At the DFT-PBEsol level, YScAlN3 (P3m1) shows an elastic constant C$_{33}$ of 428.9 GPa, an elastic constant C$_{44}$ of 124.9 GPa, a Poisson's ratio from the Hill-averaged bulk and shear moduli of 0.248, a speed of sound (longitudinal, polycrystalline) of 8.569 km s⁻¹, a transverse elastic wave velocity in the polycrystal of 4.959 km s⁻¹ and a Debye characteristic temperature from elastic data of 731.4 K. According to DFT-PBEsol, ScBN2 (P4/mmm) has an elastic constant C$_{33}$ of 362.4 GPa, an elastic constant C$_{44}$ of 113.2 GPa, a Poisson's ratio from the Hill-averaged bulk and shear moduli of 0.247, a speed of sound (longitudinal, polycrystalline) of 10.19 km s⁻¹, a transverse elastic wave velocity in the polycrystal of 5.907 km s⁻¹ and a Debye characteristic temperature from elastic data of 934.0 K. At the PW91 level, wurtzite AlN (P6$_{3}$mc, no. 186) (under 10 GPa pressure) shows an elastic constant C$_{33}$ of 386.8 GPa and an elastic constant C$_{44}$ of 116.6 GPa. In experiments on AlN (P63mc) at ambient pressure, the C44 is 118 GPa. In experiments on AlN (wurtzite, P63mc) at ambient pressure, the C33 is 395 GPa. At the WC level, CaMg2Bi2 (P-3m1) shows an elastic constant C$_{33}$ of 61.79 GPa, an elastic constant C$_{44}$ of 27.21 GPa, a Poisson's ratio from the Hill-averaged bulk and shear moduli of 0.238, a speed of sound (longitudinal, polycrystalline) of 3.561 km s⁻¹, a transverse elastic wave velocity in the polycrystal of 2.087 km s⁻¹ and a Debye characteristic temperature from elastic data of 221.9 K. At the DFT-PBEsol level, WMoN2 (R3) shows an elastic constant C$_{33}$ of 823.2 GPa and an elastic constant C$_{44}$ of 304.4 GPa. According to GFN1-xTB (tight binding), TaSi4C5 (P3m1) has an elastic constant C$_{33}$ of 377.4 GPa and an elastic constant C$_{44}$ of 61.25 GPa. According to GFN1-xTB (tight binding), 2H-WSe$_{2}$ has an elastic constant C$_{33}$ of 77.24 GPa, an elastic constant C$_{44}$ of 17.51 GPa and a Poisson's ratio from the Hill-averaged bulk and shear moduli of 0.207. In the lab, WSe2 (2H, P63/mmc) shows a C33 of 52.1 GPa (few layers, 300 K, Raman spectroscopy with linear chain analysis) and a C44 of 18.6 GPa (few layers, 300 K, Raman spectroscopy with linear chain analysis). According to DFT (LDA), K$_{3}$P (P6$_{3}$/mmc, no. 194) (constrained to the K$_{3}$As lattice) has an elastic constant C$_{33}$ of 32.52 GPa, an elastic constant C$_{44}$ of 5.23 GPa, a Poisson's ratio from the Hill-averaged bulk and shear moduli of 0.301, a speed of sound (longitudinal, polycrystalline) of 3.495 km s⁻¹, a transverse elastic wave velocity in the polycrystal of 1.865 km s⁻¹ and a Debye characteristic temperature from elastic data of 191.6 K. At the rev-vdW-DF2 level, SrBrI (P3m1) shows an elastic constant C$_{33}$ of 14.71 GPa and an elastic constant C$_{44}$ of 5.28 GPa. According to DFT-PBE, CuPt-ordered GaP$_{0.5}$As$_{0.5}$ (constrained to the Al$_{2}$PAs lattice) has an elastic constant C$_{33}$ of 147.6 GPa, an elastic constant C$_{44}$ of 40.80 GPa, a Poisson's ratio from the Hill-averaged bulk and shear moduli of 0.230, a speed of sound (longitudinal, polycrystalline) of 5.334 km s⁻¹, a transverse elastic wave velocity in the polycrystal of 3.159 km s⁻¹ and a Debye characteristic temperature from elastic data of 370.9 K. According to DFT-PBEsol, TaCu (P4/mmm) has an elastic constant C$_{33}$ of 287.5 GPa and an elastic constant C$_{44}$ of 119.5 GPa. At the DFT (LDA) level, Bi$_{2}$S$_{3}$ (R-3m, no. 166) shows an elastic constant C$_{33}$ of 55.64 GPa, an elastic constant C$_{44}$ of 35.36 GPa and a Poisson's ratio from the Hill-averaged bulk and shear moduli of 0.243. According to PBE+D3(BJ), TaMoS4 (P-6m2) has an elastic constant C$_{33}$ of 68.45 GPa and an elastic constant C$_{44}$ of 13.62 GPa. According to DFT-PBEsol, ordered In$_{0.5}$Al$_{1.5}$O$_{3}$ (R-3, no. 148) (constrained to the GaAl$_{3}$O$_{6}$ lattice) has an elastic constant C$_{33}$ of 384.5 GPa, an elastic constant C$_{44}$ of 93.46 GPa, a Poisson's ratio from the Hill-averaged bulk and shear moduli of 0.284, a speed of sound (longitudinal, polycrystalline) of 9.013 km s⁻¹, a transverse elastic wave velocity in the polycrystal of 4.952 km s⁻¹ and a Debye characteristic temperature from elastic data of 780.5 K. According to DFT-PBEsol, YAlO3 (R32) has an elastic constant C$_{33}$ of 229.9 GPa, an elastic constant C$_{44}$ of 75.81 GPa, a Poisson's ratio from the Hill-averaged bulk and shear moduli of 0.312, a speed of sound (longitudinal, polycrystalline) of 7.724 km s⁻¹, a transverse elastic wave velocity in the polycrystal of 4.038 km s⁻¹ and a Debye characteristic temperature from elastic data of 599.1 K. Experiment gives YAlO3 (Pnma) a longitudinal speed of sound of 8.127 km/s (isotropic value from measured K). Experiment gives YAlO3 (perovskite structure, Pnma) a transverse speed of sound of 4.57 km/s (polycrystal). At the PBE+D3 level, Se (P3$_{1}$21, no. 152) shows an elastic constant C$_{33}$ of 87.11 GPa, an elastic constant C$_{44}$ of 25.88 GPa and a Poisson's ratio from the Hill-averaged bulk and shear moduli of 0.214. In experiments on Se (P3121), the C33 is 83.6 GPa (at room temperature, on a single crystal), the C44 is 14.9 GPa (hexagonal, single crystal, 300 K) and the Poisson's ratio is 0.27. At the vdW-DF-C09 level, wurtzite InP (P6$_{3}$mc, no. 186) shows an elastic constant C$_{33}$ of 125.2 GPa, an elastic constant C$_{44}$ of 24.03 GPa, a Poisson's ratio from the Hill-averaged bulk and shear moduli of 0.301, an empirical Vickers hardness estimate of 4.450 GPa, a speed of sound (longitudinal, polycrystalline) of 4.718 km s⁻¹ and a transverse elastic wave velocity in the polycrystal of 2.518 km s⁻¹. Measurements on InP (F-43m) find a transverse speed of sound of 3.1 km/s. Measurements on InP (sphalerite, F-43m) find a Vickers hardness of 435 kgf/mm² (square pyramid, H50 load). Measurements on InP (zincblende, F-43m) find a Poisson's ratio of 0.369 (single crystal, 300 K, stress and transverse strain within {111} plane, from measured elastic constants, ultrasonic wave velocities) and a longitudinal speed of sound of 5.13 km/s (300 K). According to DFT (LDA), Na$_{3}$Sb (P6$_{3}$/mmc, no. 194) (constrained to the Na$_{3}$As lattice) has an elastic constant C$_{33}$ of 88.25 GPa, an elastic constant C$_{44}$ of 11.93 GPa, a Poisson's ratio from the Hill-averaged bulk and shear moduli of 0.296, a speed of sound (longitudinal, polycrystalline) of 4.559 km s⁻¹, a transverse elastic wave velocity in the polycrystal of 2.456 km s⁻¹ and a Debye characteristic temperature from elastic data of 285.3 K. At the DFT-PBE level, Sc$_{2}$InN$_{3}$ (P-3m1, no. 164) shows an elastic constant C$_{33}$ of 364.6 GPa, an elastic constant C$_{44}$ of 92.04 GPa, a Poisson's ratio from the Hill-averaged bulk and shear moduli of 0.244, a speed of sound (longitudinal, polycrystalline) of 7.727 km s⁻¹, a transverse elastic wave velocity in the polycrystal of 4.494 km s⁻¹ and a Debye characteristic temperature from elastic data of 647.8 K. According to DFT (r2SCAN), ZrGeO4 (I41/a) has an elastic constant C$_{33}$ of 321.0 GPa and an elastic constant C$_{44}$ of 80.14 GPa. According to DFT (r2SCAN), HfNbN$_{2}$ (P4/mmm, no. 123) has an elastic constant C$_{33}$ of 613.3 GPa, an elastic constant C$_{44}$ of 109.8 GPa, a Poisson's ratio from the Hill-averaged bulk and shear moduli of 0.285, a speed of sound (longitudinal, polycrystalline) of 6.762 km s⁻¹, a transverse elastic wave velocity in the polycrystal of 3.708 km s⁻¹ and a Debye characteristic temperature from elastic data of 549.4 K. At the PBE+D3 level, Ba$_{3}$SSe$_{2}$ (P-6m2, no. 187) shows an elastic constant C$_{33}$ of 81.75 GPa and an elastic constant C$_{44}$ of 26.16 GPa. At the DFT-PBEsol level, Sr$_{2}$HfZrO$_{6}$ (P4/mmm, no. 123) (constrained to the Ba$_{2}$HfZrO$_{6}$ lattice) shows an elastic constant C$_{33}$ of 306.1 GPa, an elastic constant C$_{44}$ of 76.27 GPa, a Poisson's ratio from the Hill-averaged bulk and shear moduli of 0.239, a speed of sound (longitudinal, polycrystalline) of 6.561 km s⁻¹, a transverse elastic wave velocity in the polycrystal of 3.844 km s⁻¹ and a Debye characteristic temperature from elastic data of 521.1 K. At the DFT-PBEsol level, RePt$_{2}$Ni (P4/mmm, no. 123) shows an elastic constant C$_{33}$ of 445.4 GPa, an elastic constant C$_{44}$ of 114.9 GPa, a ħω_p (directional average) of 6.145 eV, an intraband plasma energy for polarisation parallel to the basal plane of 6.115 eV, a free-carrier plasma energy in the c direction of 6.205 eV and a direction-averaged resistivity scaling figure of merit (ρ$_{0λ}$) of 5.067 10⁻¹⁶ Ω m². According to DFT (r2SCAN), wurtzite GaAs has an elastic constant C$_{33}$ of 175.0 GPa, an elastic constant C$_{44}$ of 37.03 GPa, a Poisson's ratio from the Hill-averaged bulk and shear moduli of 0.236, an empirical Vickers hardness estimate of 7.032 GPa, a speed of sound (longitudinal, polycrystalline) of 5.056 km s⁻¹ and a transverse elastic wave velocity in the polycrystal of 2.970 km s⁻¹. When GaAs (F-43m) is measured, the Poisson's ratio is 0.24, the longitudinal speed of sound is 5.24 km/s and the transverse speed of sound is 3.35 km/s (single crystal, 300 K, piezoelectrically active shear mode). When GaAs (zinc blende, F-43m) is measured, the microindentation hardness is 721 kgf/mm² (20 g load, PMT-3 microhardness tester). At the DFT-PBEsol level, Hf$_{2}$WC$_{3}$ (I4/mmm, no. 139) shows an elastic constant C$_{33}$ of 655.2 GPa, an elastic constant C$_{44}$ of 181.8 GPa, a Poisson's ratio from the Hill-averaged bulk and shear moduli of 0.221, a speed of sound (longitudinal, polycrystalline) of 6.321 km s⁻¹, a transverse elastic wave velocity in the polycrystal of 3.785 km s⁻¹ and a Debye characteristic temperature from elastic data of 553.5 K. According to DFT-PBEsol, hcp Li (P63/mmc) has an elastic constant C$_{33}$ of 30.35 GPa, an elastic constant C$_{44}$ of 4.71 GPa, a ħω_p (directional average) of 6.504 eV, an intraband plasma energy for polarisation parallel to the basal plane of 6.425 eV, a free-carrier plasma energy in the c direction of 6.661 eV and a direction-averaged resistivity scaling figure of merit (ρ$_{0λ}$) of 9.633 10⁻¹⁶ Ω m². In the lab, Li (Im-3m) shows a plasma energy of 6.4 eV (by fitting optical data) and a plasma energy of 6.4 eV (Drude fit to optical data). At the vdW-DF-cx level, Zn$_{2}$NI (P3m1, no. 156) shows an elastic constant C$_{33}$ of 73.98 GPa, an elastic constant C$_{44}$ of 5.57 GPa and a Poisson's ratio from the Hill-averaged bulk and shear moduli of 0.330. According to PBE+D3(BJ), wurtzite ZnO has an elastic constant C$_{33}$ of 206.5 GPa and an elastic constant C$_{44}$ of 34.25 GPa. In experiments on it, the C33 is 209.5 GPa (wurtzite, 298 K) and the C44 is 42.5 GPa (at room temperature, on a single crystal). At the DFT-PBEsol level, Cu2ScAlO4 (P-3m1) shows an elastic constant C$_{33}$ of 476.5 GPa and an elastic constant C$_{44}$ of 25.90 GPa. According to DFT-PBE, matlockite-type LaOI has an elastic constant C$_{33}$ of 3.55 GPa, an elastic constant C$_{44}$ of 1.36 GPa and a Poisson's ratio from the Hill-averaged bulk and shear moduli of 0.205. At the optB88-vdW level, Sb2S3 (R-3m) shows an elastic constant C$_{33}$ of 47.40 GPa and an elastic constant C$_{44}$ of 27.25 GPa.